Simulation summary

PBEsol gives AlB2N3 in P63mc, #186 (+1% biaxial strain in the (0001) plane) a mean atomic volume of 7.5 A^3/atom. PBE predicts that Ag in Fm-3m (at 6 GPa) has a mean atomic volume of 16.8 A^3/atom. Measurements on Ag (Fm-3m) at ambient pressure find a volume of 17.06 Å³/atom (diffraction).